Simulation summary

compound, symmetry, case, method, remark, result, measured
tetragonal LaMn2Ge2, "I4/mmm, tetragonal", "(101) surface, 7.6 Å thin film", PBEsol, doubtful: it includes the strain energy of another functional's geometry, surface energy per unit area 1.62 J/m^2, -
Co2NiSi6, P-3m1, -, PBEsol, -, length of lattice vector a 3.759 Å; c-axis length 9.266 Å; crystallographic density D_x 5.054 g/cm³; average nearest-neighbor distance 2.285 Å; shortest nearest-neighbor distance 2.266 Å, -
monoclinic Ca6AuMg, "C2/m, monoclinic", "(100) surface, 11.8 Å thin film", PBEsol, -, surface energy per unit area 0.72 J/m^2, -
trigonal HfZrMoN3, "P3m1, trigonal", "neutral Zr vacancy (site 1 of 2), 48 atoms per supercell", LDA, -, density of states N(E) averaged over approximately E_F ± 0.4 eV 0.381 states/eV per atom, -
monoclinic HfCoNiSi2, "C2/m, monoclinic", -, r²SCAN, -, length of lattice vector a 10.32 Å; lattice constant b 3.702 Å; c-axis length 7.387 Å; crystallographic density D_x 8.884 g/cm³; average nearest-neighbor distance 2.353 Å; conventional unit-cell parameter β 111.1 deg, -
cubic BaLaFe2O6, "Fm-3m, cubic", -, PBEsol, -, density of states N(E) averaged over approximately E_F ± 0.4 eV 0.356 states/eV per atom; spin polarisation in the vicinity of the Fermi level -47.11 %; maximum local spin moment 2.715 μ_B, -
cupric oxide, -, "(101)-oriented film, slab thickness of about 8 Å", r²SCAN, -, density of states N(E) averaged over approximately E_F ± 0.2 eV 0.677 states/eV per atom, -
monoclinic BiSbSe2Te, "P2/m, monoclinic", -, HSE06@PBE, -, calculated minimum direct band gap 0.687 eV, "BiSbSe2Te (alloy, R-3m): band gap = 0.16 eV (300 K, onset of infrared transmittance)"
HfTaC2, P-4m2, -, LDA, -, density of states N(E) averaged over approximately E_F ± 0.4 eV 0.336 states/eV per atom; mixing enthalpy with respect to F-43m HfC and F-43m TaC -37.57 meV/atom; G_H 69.47 GPa; modulus of elasticity (Hill average) 188.2 GPa, "HfTaC2 (alloy, Fm-3m): Young's modulus = 549 GPa (95.7% dense)"
monoclinic MoReS4, "Pm, monoclinic", "2D form, 1-layer-thick film", PBE+D3(BJ), -, formation enthalpy -0.60 eV/atom, -
Heusler ScCu2In, Fm-3m, "(110) surface, 4.5 Å film", PBEsol, -, average nearest-neighbor distance 2.660 Å; distance between the top and bottom atomic planes of the slab 2.357 Å; shortest nearest-neighbor distance 2.646 Å, -
ordered In0.5Al0.5Se, -, 2D form, r²SCAN, -, formation enthalpy -0.68 eV/atom, -
rock-salt lead selenide, "Fm-3m, cubic", "(001) surface, 15.6 Å thin film", HSE06, -, calculated minimum direct band gap 1.249 eV, "bulk PbSe (rocksalt, Fm-3m): smallest direct gap = 0.29 eV (300 K, direct)"
Ni3Fe, -, "(111)-oriented film, t ≈ 8 Å, outermost Ni atoms replaced with Pt", PBE, doubtful, density of states N(E) averaged over approximately E_F ± 0.2 eV 0.787 states/eV per atom; spin polarisation in the vicinity of the Fermi level -58.07 %, -
Pb3SSe2, Immm, "(100) surface, 6.4 Å film", MACE-MPA-0 (machine-learned potential), -, surface energy per unit area 0.43 J/m^2, -
cubic CuAg3I4, "P-43m, cubic", -, MACE-MPA-0 (machine-learned potential), -, atomic volume 34.3 Å^3/atom, -
monoclinic TiGeSi, "C2/c, monoclinic", "(001) surface, 10.8 Å thin film", PBEsol, -, average nearest-neighbor distance 2.552 Å; distance between the top and bottom atomic planes of the slab 9.017 Å; shortest nearest-neighbor distance 2.477 Å, -
cubic Co3Fe, "Pm-3m, cubic", "(111) surface, 8.0 Å thin film", PBEsol, -, surface energy per unit area 2.52 J/m^2, -
rhombohedral BaTiO3, R3m, "Cs substituting for Ba, under -1.6% of biaxial strain in the (0001) plane, 1 in 7", PBE, -, substitutional energy 5.47 eV, -
CdCuGe, Ima2, "Bi substituting for Ge, 1 in 8", PBEsol, -, length of lattice vector a 5.086 Å; lattice constant b 6.365 Å; c-axis length 6.307 Å; ⟨d⟩ from the doped site to its 4 NNs 2.816 Å; ΔV/V (per-atom volumes) 3.037 %, -
monoclinic W4S4Se3Te, "Pm, monoclinic", -, GFN1-xTB (tight binding), doubtful: it relaxed to a cell whose proportions differ from the given one's by over 8%, bulk modulus B_0 66 GPa, -
monoclinic Mg2Cd2HgSe5, "C2, monoclinic", -, r²SCAN, -, average distance between Se and its 4 nearest neighbours 2.627 Å, -
orthorhombic nickel monoaluminide, "Pmmn, orthorhombic", -, PW91, -, density of states N(E) averaged over approximately E_F ± 0.2 eV 0.592 states/eV per atom; Fermi-surface average of v_F 4.465 10⁵ m/s, -
trigonal ScInGa2O6, "P-3m1, trigonal", -, PBE+rVV10L, -, calculated minimum direct band gap 2.353 eV, -
PbSnSe2, P4/nmm, "(100) surface, 4.3 Å film", PBEsol, -, CBM depth below vacuum 3.38 eV, -
monoclinic Bi5SbTe9, "Cm, monoclinic", "2D form, 1-layer-thick film", PBE+D3(BJ), -, ionization potential (IP) 5.26 eV, -
monoclinic Mg2Hg2ZnTe5, "Cm, monoclinic", "neutral Hg vacancy (site 1 of 2), supercell size: 30 atoms, reference: pure elements", PBEsol, -, energy of formation 1.97 eV, -
diamond (carbon), -, -, rSCAN, -, G_H 552.6 GPa; modulus of elasticity (Hill average) 1180 GPa; elastic stiffness constant C11 1120 GPa; elastic stiffness constant C12 122.8 GPa; elastic stiffness constant C44 591.9 GPa; polycrystalline Poisson's ratio ν (Hill average) 0.068, "shear modulus = 534 GPa, Young's modulus = 1000 GPa (diamond, type IIa), C11 = 1076 GPa (diamond, 300 K), C12 = 125 GPa (diamond, single crystal, 298 K, adiabatic), C44 = 576 GPa (diamond, single crystal, 298 K, adiabatic), Poisson's ratio = 0.07 (diamond, CVD)"
Hf2ZrTiS8, -, sheet, HSE06, -, calculated largest spacing between adjacent energy levels near the Fermi level 1.512 eV; calculated E_LUMO − E_HOMO 1.512 eV, -
trigonal Ga3Al3As3Sb2P, "P31m, trigonal", -, WC, -, formation enthalpy -0.30 eV/atom, -
zinc sulfide, -, "(10-10)-oriented film, slab thickness of about 10 Å", LDA, -, calculated minimum direct band gap 2.042 eV, -
orthorhombic BiNbTe4, "Imma, orthorhombic", "(110) surface, 5.7 Å thin film", PBEsol, -, CBM depth below vacuum 4.58 eV, -